Calculated properties

HSE06 run on AlSb (Cmcm) finished: average volume per atom = 23 Å³ per atom; vs observed: AlSb (F-43m): volume = 28.86 Å³/atom (diffraction)
PBEsol run on AgCu3In3 (I4mm) finished: D_calc = 8.996 g/cm³, ⟨d_NN⟩ = 2.685 Å
HISS run on Al2SiO5 (Cmcm, No. 63) finished: bulk modulus B_0 = 252 GPa; vs observed: Al2SiO5 (sillimanite, Pnma): bulk modulus = 171 GPa (300 K)
r²SCAN+D3(BJ) run on Nb5Se2 (I4/mmm) finished: N(E) within ~0.2 eV of E_F = 0.687 states/eV per atom, C11 = 255.0 GPa, C12 = 111.9 GPa, C13 = 36.85 GPa, C33 = 87.69 GPa, C44 = -44.46 GPa
r2SCAN run on LuCoAl4 (Cmcm, No. 63), on the lattice of LaCoAl4 finished: N(E) within ~0.4 eV of E_F = 0.375 states/eV per atom
PBEsol run on Y6IrTeSe (P-62c, No. 190) finished: N(E) within ~0.4 eV of E_F = 0.975 states/eV per atom
LDA run on Au5Cd (P-62m, No. 189), on the lattice of Au5Zn finished: calculated band gap E_g = 0.0 eV
PET-OMat-S (machine-learned potential) run on K2GeClBr5 (I4mm, No. 107) (remark: without LO-TO splitting) finished: top zone-centre optical mode = 268 cm⁻¹
r2SCAN run on Ni2B (P63/mmc, No. 194) finished: average volume per atom = 9 Å³ per atom; vs observed: Ni2B (I4/mcm): volume = 8.82 Å³/atom (diffraction)
HSE12 run on Y2AuPd3 (P4mm, No. 99) (remark: doubtful) finished: N(E) within ~0.2 eV of E_F = 0.281 states/eV per atom
PBEsol+SOC run on RuFeCoGa (P4/nmm, No. 129) finished: N(E) within ~0.4 eV of E_F = 0.687 states/eV per atom, maximum site-projected spin moment = 2.712 Bohr magnetons, max. abs. orbital moment on a single atom = 0.062 Bohr magnetons, total energy with respect to the F-43m-ordered phase = -24.73 meV per atom
r2SCAN run on Sr3Al2In4 (C2/m, No. 12) finished: heat of formation = -0.5 eV/atom
OFR2 run on Hf5Fe (C2/m, No. 12), +1.5% uniaxial strain along [001], other dimensions held finished: N(E) within ~0.2 eV of E_F = 1.048 states/eV per atom
BEEF-vdW run on TaNb (Pmm2) finished: average volume per atom = 18 Å³ per atom
r2SCAN run on SrIr3Ga2 (P6/mmm, No. 191), +1.12% shear strain between [1-100] and [11-20] finished: E_strain = 0.592 meV per atom, τ = 0.938 GPa
r2SCAN run on ordered Sn0.125Si0.875 (P-4m2, No. 115) finished: bulk modulus B_0 = 88 GPa